First-principles data

DFT (PBEsol) run on K6MnO4 (space group P63mc), neutral Mn vacancy (VMn), 44 atoms/cell finished: calculated max. energy gap near EF = 0.252 eV, calculated highest occupied to lowest unoccupied eigenvalue gap = 0.000 eV
RPBE run on CoCu (space group P-6m2), (11-20) facet, film thickness 4.9 Å (remark: doubtful: it includes the strain energy of another functional's geometry) finished: specific surface energy = 1.67 J/m²
r2SCAN meta-GGA run on rock-salt zirconium mononitride (space group Fm-3m), (001) facet, film thickness 6.8 Å finished: density of states within about 0.2 eV of the Fermi energy = 0.318 states/eV per atom
DFT (PBE) run on ordered GaTe0.5Se0.25S0.25, 2D form finished: E_f = -0.47 eV per atom
HSE06 hybrid DFT run on Ba5SrO6 (space group C2/m), K substituting for Ba (site 1 of 3), 1 in 10 finished: calculated highest occupied to lowest unoccupied eigenvalue gap = 0.000 eV
SevenNet-0 (machine-learned potential) run on Co3PdSi4 (space group R3) finished: volume per atom = 11.8 Å3/atom
DFT (PBE) run on GaAlAs2 (space group P1), neutral Al vacancy (site 2 of 3), 24-atom cell, from the pure elements finished: defect formation enthalpy ΔHf = 3.57 eV
MACE-MPA-0 (machine-learned potential) run on cuprite copper(I) oxide finished: volume per atom = 13.2 Å3/atom [experimental value: volume 12.97 Å³/atom (diffraction)]
revPBE run on CdPbSSe (space group R3m), (11-20) facet, film thickness 8.1 Å finished: ionisation energy = 4.75 eV
DFT (PBE) run on Ru2Pt (space group Immm) finished: density of states within about 0.4 eV of the Fermi energy = 0.884 states/eV per atom
PBE+D3(BJ) run on 3R-MoS2 (space group R3m), sheet, 2 layers (remark: doubtful) finished: ionisation energy = 5.32 eV [experimental value: MoS2 (2H monolayer, P63/mmc): ionisation energy 6.02 eV (monolayer, UPS)]
DFT (PBE) run on YSc2N3 (space group P-3m1), C substituting for N (site 3 of 3), 5.56% C (remark: doubtful) finished: total magnetization of the cell = 0.175 Bohr magnetons, largest on-site spin moment = 0.054 Bohr magnetons
r2SCAN meta-GGA run on ordered W0.5Mo0.5Ge0.5Si1.5 (space group Cm) finished: density of states within about 0.4 eV of the Fermi energy = 0.117 states/eV per atom
MACE-MPA-0 (machine-learned potential) run on CoIr2Al3 (space group P-3m1) finished: E_f = -0.83 eV per atom
DFT (PBEsol) run on ordered Sn0.5Ge0.5Se0.75S0.25, 2D form finished: calculated band gap = 0.79 eV
HSE06@PBE run on NaLaOSe (space group R3m) finished: calculated direct gap Eg,dir = 2.995 eV